Simulation summary

According to r²SCAN, a (100)-oriented slab of VGeSb (film thickness ~7 Å, plane indexed on the ordered lattice, Nb replacing the outermost V atoms) has a density of states within about 0.2 eV of the Fermi energy of 0.598 states/eV per atom, a spin polarisation near the Fermi level of -5.43 % and a maximum local spin moment of 0.792 μB. According to HSE, neutral Nb on the Ta site in tantalum niobium silicide Ta2Nb4Si5 [#15] (supercell of 44 atoms) has a density of states within about 0.4 eV of the Fermi energy of 0.393 states/eV per atom. According to HSE, ordered Ru2Si0.75Ge2.25 [#1] (remark: doubtful: the cells may differ in a second way, such as a distortion that only some of them made, so their differences needn't come from the stated change) has a calculated VBM–CBM gap of 0.89 eV. According to r²SCAN, NbNi3 [Fmmm] has a density of states within about 0.4 eV of the Fermi energy of 0.484 states/eV per atom. At the HSE level, Ba replacing Cs in ordered Cs0.5Rb0.5TlI2 [#10] (substitution level 1/4) shows a calculated largest eigenvalue gap in the neighborhood of the Fermi level of 3.677 eV and a calculated electronic gap between occupied and empty levels of 0.000 eV. At the PET-OMat-S (machine-learned potential) level, Sn2Ge6S4TeSe3 [Cm] shows an E_f of -0.24 eV per atom. At the PBEsol+D3 level, a neutral K self-interstitial in Cs-K-Cd-Sn compound CsKCdSn [#38] (supercell of 32 atoms) shows a calculated largest eigenvalue gap in the neighborhood of the Fermi level of 0.206 eV and a calculated electronic gap between occupied and empty levels of 0.000 eV. At the r²SCAN level, the (11-20) surface plane of Ni-Cu-Al compound NiCuAl2 [#160] (film thickness 5.5 Å) shows a mean nearest-neighbour distance of 2.393 Å, a z_max − z_min of the slab's atomic positions of 4.348 Å and a minimum interatomic distance of 2.303 Å. At the rigid-ion Morse (force field) level, pyrochlore scandium disilicate shows an atomic volume of 9.7 Å³ per atom. Measurements on Sc2Si2O7 (C2/m) find a volume of 11.47 Å³/atom (diffraction). According to r²SCAN, the (100) surface plane of Sr-In-Bi compound SrIn2Bi [#59] (film thickness 4.9 Å) has a surface energy σ of 0.39 J/m2. At the r2SCAN0 level, neutral Tl on the Pd site in thallium palladium bromide Tl2PdBr4 [#123] (supercell of 28 atoms) shows a calculated electronic gap between occupied and empty levels of 1.610 eV, a cell spin magnetic moment of 1 μB and a maximum local spin moment of 0.259 μB. According to BLYP, the Hf-Ta-Al compound HfTa2Al2 [#127] has a density of states within about 0.2 eV of the Fermi energy of 0.565 states/eV per atom. At the r2SCAN+rVV10+SOC level, Pb replacing Sb in Y3Sb2S [#164] (substitution level 1/8) shows a density of states within about 0.4 eV of the Fermi energy of 0.279 states/eV per atom. At the r²SCAN level, a (11-20)-oriented slab of ordered Cs1.5Rb1.5Bi (thickness ≈ 10 Å) (remark: doubtful: so small a gap may close between the k-points) shows a calculated VBM–CBM gap of 0.06 eV. According to LDA, Ca5MgTe4S2 [C2/m] (remark: doubtful: it includes the strain energy of another functional's geometry) has an E_f of -1.69 eV per atom. At the GGA-PBEsol level, Co replacing Fe (14-fold site) in V-Fe-Al compound VFe4Al3 [#123] (substitution level 1/16) shows a density of states within about 0.4 eV of the Fermi energy of 0.794 states/eV per atom, a spin polarisation near the Fermi level of -41.42 % and a maximum local spin moment of 0.714 μB. According to vdW-DF-cx, V2RuIrRh8 [C2/m] has a density of states within about 0.4 eV of the Fermi energy of 0.939 states/eV per atom and a ΔE_mix vs. Cmmm VIrRh4 and Cmmm VRuRh4 of -1.763 meV/atom. At the HSE level, a neutral vacant Mg site in magnesium scandium nitride MgSc3N [#221] (35-atom supercell, referenced to the pure elements) (remark: doubtful: it includes the strain energy of another functional's geometry) shows a defect formation energy of 2.71 eV. According to AM05, the (001) surface of Ca2PN3 [Cmce] (5.6 Å film) has an ionization potential of 3.71 eV. At the HSE level, neutral Y on the Al site (12-fold site) in Y-Mn-Al compound YMn2Al5 [#139] (32-atom supercell, referenced to the pure elements) (remark: doubtful: it includes the strain energy of another functional's geometry) shows a defect formation energy of 1.38 eV. According to r²SCAN, the La-In-Ga compound La4InGa2 [#166] has a cell parameter a of 5.334 Å, a c-axis lattice parameter of 25.99 Å, a density of 6.301 g/cm3, a mean nearest-neighbour distance of 3.163 Å and a minimum interatomic distance of 3.105 Å. According to HSE, the (010) surface of InAlS2 [Ima2] (18.0 Å film) has a surface energy σ of 0.36 J/m2. At the PET-OMat-S (machine-learned potential) level, the (101) surface of Ti3Mo2Zn [P4/mmm] (6.0 Å film) shows a surface energy σ of 2.13 J/m2. According to vdW-DF3-opt1, the (11-20) surface plane of Ni-Ag-In compound Ni2AgIn2 [#156] (film thickness 8.6 Å) (remark: doubtful) has a density of states within about 0.2 eV of the Fermi energy of 0.634 states/eV per atom. According to GGA-PBEsol, a (10-10)-oriented slab of Zr-Ni-Zn compound Zr2NiZn3 (film thickness ~9 Å, plane indexed on the ordered lattice, Ag replacing the outermost Zn atoms) has a mean nearest-neighbour distance of 2.641 Å, a thickness t measured between outermost atomic centres of 7.740 Å and a distance from a substituted site to the nearest host atom in the film of 2.682 Å. According to HSE, Cu substituting for Ag in Mo5Ag2 [I4/mmm] (1 in 10) (remark: doubtful: the cells may differ in a second way, such as a distortion that only some of them made, so their differences needn't come from the stated change) has a substitution energy E_sub of -0.81 eV. At the LAK level, the barium iridium platinum oxide BaIrPtO6 [#149] shows a maximum local spin moment of 1.498 μB. At the WC level, the lithium scandium palladium germanide LiScPdGe [#216] shows a calculated largest eigenvalue gap in the neighborhood of the Fermi level of 0.644 eV and a calculated electronic gap between occupied and empty levels of 0.644 eV. At the optB88-vdW level, the (101) surface of SrYSe2F [P4/nmm] (7.8 Å film) shows a calculated Eg (direct) of 1.406 eV. At the LDA level, As replacing C in scandium carbide Sc4C3 [#220] (substitution level 1/12) (remark: doubtful: it includes the strain energy of another functional's geometry) shows a substitution energy E_sub of -0.10 eV. At the GGA-PBEsol level, Se replacing O (site 4 of 6) in zirconium tungstate (ZrW2O8) [#31] (substitution level 1/32) shows a substitution energy E_sub of 2.95 eV. At the SevenNet-0 (machine-learned potential) level, TiSn3S7Se [#6] (remark: doubtful: it includes the strain energy of another functional's geometry) shows an E_f of -0.59 eV per atom.